With rev-vdW-DF2, we obtain for the (100) surface of löllingite (As2Fe) (13.1 Å film) (remark: doubtful) a surface energy of 2.26 J/m².

Calculations on BaCa3Zr4O12 [P-42m] with HSE03 (remark: doubtful: it includes the strain energy of another functional's geometry) yield an energy of mixing from BaZrO3 and CaZrO3 in the I4/mcm structure of 15.20 meV/atom.

With GGA-PBEsol, we obtain for a hafnium substitutional on niobium in NbO5V [Cm] (1 in 4) (remark: doubtful) a net spin moment of the cell of 0.332 μB and a largest spin moment on one atom of 0.047 μB.

Calculations on a tungsten substitutional on molybdenum in CMoV [I-4m2] (25% W) with GGA-PBEsol yield a lattice constant a of 4.157 Å, a lattice constant c of 8.060 Å, a mean distance from the doped site to its 3 nearest neighbours of 2.055 Å and a change in volume per atom of 0.065 %.

Calculations on the (010) surface of NbW [Cmmm] (18.2 Å film) with r²SCAN yield a work function of 4.68 eV.

With GGA-PBEsol, we obtain for ordered In0.5Ga0.5As0.25Sb0.75 [Amm2] (remark: doubtful) a shear modulus (Hill average) of 25.13 GPa, a Young's modulus (Hill average) of 64.45 GPa, a Poisson's ratio (Hill average) of 0.282, a Vickers hardness (empirical estimate) of 3.795 GPa, a longitudinal speed of sound in a polycrystal of 3.844 km/s and a transverse speed of sound in a polycrystal of 2.118 km/s.

With rVV10, we obtain for Fe substituting for Ru in RuAl2 [I4/mmm] (under -0.5% of biaxial strain in the (001) plane, 1 in 9) (remark: doubtful: it includes the strain energy of another functional's geometry) a substitution energy of 0.84 eV.

With GGA-PBEsol, we obtain for the (010) surface of SeTi [Pnma] (5.1 Å film) a theoretical band gap of 0.00 eV.

Calculations on the (100) surface of ordered Ga0.5Al0.5 [C2/m] (4.7 Å film) with LDA (remark: doubtful) yield a density of states within about 0.2 eV of the Fermi level of 0.478 states/eV per atom.

Calculations on a neutral missing silicon atom (site 1 of 2) in GeN4Si2 [Cc] (28-atom cell, from the pure elements) with PET-OMat-S (machine-learned potential) yield a defect formation energy of 9.73 eV.

Calculations on a neutral silicon-on-titanium antisite defect in Nb2Si4TaTi [Pmm2] (32-atom cell) with GGA-PBEsol yield a mean outward shift of the defect site's first shell of neighbours of -0.006 Å and a largest shift of a host atom of 0.208 Å.

Calculations on ordered Ge0.5Si0.5O2 [I41md] with HSE06@PBE yield a theoretical widest gap near the Fermi level of 4.993 eV and a theoretical gap between filled and empty levels of 4.993 eV.

With MACE-MPA-0 (machine-learned potential), we obtain for CsH6KMn [F-43m] (remark: without LO-TO splitting) a top optical phonon of 1672 cm⁻¹.

With PW91, we obtain for a neutral arsenic-on-gallium antisite defect (next to 3 As and 1 Sb) in ordered Ga0.75Al0.25As0.5Sb0.5 [R3m] (32-atom cell, from the pure elements) (remark: doubtful: it includes the strain energy of another functional's geometry) a defect formation energy of 1.44 eV.

Calculations on 4H hexagonal Ag with GGA-PBE yield a lattice constant a of 2.912 Å, a lattice constant c of 9.714 Å, a density of 10.04 g/cm³, a mean distance to the nearest neighbour of 2.912 Å and a shortest distance between two atoms of 2.912 Å. Experiment gives it a = 2.886, c = 10 Å (diffraction). Experiment gives Ag (Fm-3m) a density of 10.5 g/cm³ (pure).

Calculations on CoRu3Si8 [Pm-3m] with MACE-MPA-0 (machine-learned potential) yield a highest zone-centre vibration of the computed cell of 352.1 cm⁻¹.